Calculated properties

Crystal & Symmetry & Case & Functional & Calculated Eg [eV] & experiment \\
\hline
Pb₂ZrGeN₄ & Cm & at 10 GPa & revPBE & 1.56 & - \\
Mo2SSe3 & P3m1 & +1% biaxial strain in the (0001) plane & r2SCAN+D3(BJ) & 0.66 & - \\
sodium bismuth niobium oxide (NaBiNb₂O₆) & P4mm & in the unit cell of NaBiZr₂O₆ & GGA-PBE & 0.00 & - \\
indium sulfide (InS) & R3m & - & HSE06@PBE & 1.33 & InS (Pnnm): band gap = 1.9 eV (single crystal, 300 K, optical measurements) \\
lithium scandium chloride (LiScCl₄) & - & isolated sheet & GGA-PBE & 3.12 & - \\
ordered CuS₀.₅Se₀.₅ & P3m1 & (0001) plane strained biaxially by +2%, remaining dimensions unchanged & GGA-PBEsol & 0.00 & - \\
NbWSi4 & C2/m & +0.75% uniaxial strain along [010] & GGA-PBE & 0.00 & - \\
ordered W₀.₇₅Mo₀.₂₅S₂ & Imm2 & [100] axis strained uniaxially by -3% & GFN1-xTB (tight binding) & 1.63 & W0.75Mo0.25S2 (alloy, P63/mmc): optical gap = 1.9 eV (1 layer, reflectance contrast at room temperature) \\
TaMoS4 & P-3m1 & - & PBE+D3(BJ) & 0.00 & - \\
lithium zirconium nitride (Li₂ZrN₂) & P3̄m1 & [112̄0] axis strained uniaxially by -1.5% & GGA-PBEsol & 1.60 & - \\
cubic ZnS & - & +1.5% (110) biaxial strain & GW (G₀W₀@PBE) & 3.20 & ZnS (sphalerite, F-43m): band gap = 3.8 eV (p-type) \\
hexagonal CsMgCl3 & P63/mmc & +1.5% uniaxial strain along [0001], other dimensions held & HSE03 & 6.15 & unstrained CsMgCl3 (P63/mmc): band gap = 8.5 eV \\
Nb2WHfO8 & C2/m & on the lattice of Nb2WVO8 & GGA-PBEsol & 0.00 & - \\
silver titanium sulfide (Ag₄TiS₄) & I4̄2m & - & GGA-PBEsol & 1.19 & - \\
BiSbSe₃ & Immm & - & PBEsol+D3(BJ) & 0.00 & - \\
Hf2ZrSe3Te3 & P3m1 & +1% biaxial strain in the (0001) plane & GGA-PBEsol & 0.00 & - \\